First-principles data

* SrLuCuTe3 (space group Cmcm): r2SCAN magnetization M 0.00 μB per atom
* BaFe2Al6Si3 (space group P6/mmm): r2SCAN volume per atom 16.7 Å^3/atom
* GaSe (gallium selenide) (space group Pnnm): a calculation of effective masses (r2SCAN on HSE06's structure, without spin-orbit coupling) effective hole mass mh* along the direction of smallest mass 0.43 m_e, highest hole effective mass in any crystal direction 1.38 m_e, vertical energy spacing from the valence band edge to the next band below 0.52 eV, minimum energy separation to the next conduction band for states near the CBM 0.62 eV, minimum VB1–VB2 splitting over states near the VBM 0.12 eV, larger of mean me* and mean mh* at the r²SCAN level 0.59 m_e [measured: GaSe (phase not stated): hole mass = 0.5 m_e (density-of-states, approximate value, p-type, Hall constant)]
* WBeB (space group P-6m2): r2SCAN solar absorptance of a flat surface 41 %, plasmonic FOM (−Re ε/Im ε) at 633 nm 0.09, optical reflectivity at a wavelength of 633 nm 59 %, reflectance contrast between polarisations at 633 nm 6 points, plasma frequency anisotropy ωp,mid/ωp,max along the principal axes 0.89
* Ti4NbC4N (space group Imm2): r2SCAN formation energy -1.14 eV atom⁻¹
* BeSn4O2(BO3)2 (space group P-4): r2SCAN ρ 4.47 g cm⁻³, energy above the lowest-energy combination of other phases 143 meV atom⁻¹, cohesive energy Ec 5.33 eV atom⁻¹
* Be3TaBO7 (space group R3m): r2SCAN hydrostatic piezoelectric strain constant 1.2 pC/N, algebraically smallest principal piezoelectric strain constant under a polar-axis field -0.5 pC/N, maximum shear-mode piezoelectric charge coefficient 2.4 pC/N, maximum thickness-shear electromechanical coupling coefficient k² 0.6 %
* K2TeI2Cl4 (space group C2/m): r2SCAN+rVV10 (remark: without LO-TO splitting) top zone-centre optical mode 269 cm^-1
* MgS2 (space group Pa-3): LDA TD-DFT optical penetration depth δp at λ = 30.4 nm 385.2 nm, TD-DFT optical penetration depth δp at λ = 58.4 nm 20.0 nm, reflectance at a wavelength of 30.4 nm from time-dependent density functional theory 0.19 %, reflectance at a wavelength of 58.4 nm from time-dependent density functional theory 9.4 %, ratio of the absorption depth at 30.4 nm to that at 58.4 nm 19.3
* stibiotantalite (TaSbO4): r2SCAN optical dielectric constant 5.33, frequency of the lowest-lying optic mode at the zone centre 41 cm^-1, highest phonon frequency at Γ with the non-analytical term correction 930 cm^-1, average frequency of the IR-active modes 63 cm^-1
* RaAu (space group Fm-3m): r2SCAN computed bandgap 0.00 eV
* Bi2InSe4I (space group R3m): r2SCAN magnetization M 0.00 μB per atom
* Na2Be3O4 (space group C2): r2SCAN, of the electrons alone, at long wavelengths index of refraction (n) 1.646, double refraction 0.019
* 12R-lead iodide: HSE06+D3 formation energy -0.67 eV atom⁻¹ [measured: PbI2 (P-3m1): formation enthalpy = -175 kJ/mol]
* LaPaO4 (space group R-3m): r2SCAN energy above the lowest-energy combination of other phases -139 meV atom⁻¹
* NaSbTe2 (space group R-3m): optB86b-vdW computed minimum direct band gap 1.02 eV [measured: NaSbTe2 (alloy, Fm-3m): band gap = 0.47 eV]
* LuAl2B6 (space group P6/mmm): PBEsol volume per atom 9.2 Å^3/atom
* CsTa(BO3)2 (space group R-3m), temperature: 300: r2SCAN r2SCAN BTE 4ph share of heat-carrying phonon scattering at T = 300 K 40 %, κ-weighted median phonon MFP (r2SCAN, BTE, 300 K) 2.3 nm
* Cs2LiYF6 (space group Fm-3m): r2SCAN static dielectric constant 12.2
* LiMg2Pt2P2 (space group P-4m2): r2SCAN volume per atom 15.4 Å^3/atom
* CsPbSb (space group Cmc2_1): HSE06 computed minimum direct band gap 0.84 eV
* Dy3CuSnSe7 (space group P6_3): self-consistent phonons (a learned potential corrected by r2SCAN, on DFT's structure as the potential relaxed it when warm) SCPH phonon free energy at 300 K using a machine-learned potential corrected to r2SCAN -45.6 meV atom⁻¹, equilibrium volume at 300 K (SCPH, r2SCAN-corrected MLIP) 24.53 Å^3/atom, σ^A (300 K, SCPH, r²SCAN-corrected ML potential) 0.25, σ^A (300 K, SCPH, r2SCAN-corrected MLIP, no zero-point motion) 0.24
* Na2WO4 (sodium tungstate) (space group Pbcn): r2SCAN+rVV10 ρ 5.52 g cm⁻³, cohesive energy Ec 5.46 eV atom⁻¹
* TlGaTe2 (thallium gallium telluride) (space group I4/mcm): r2SCAN, of the electrons alone, at long wavelengths double refraction 0.161, index of refraction (n) 3.427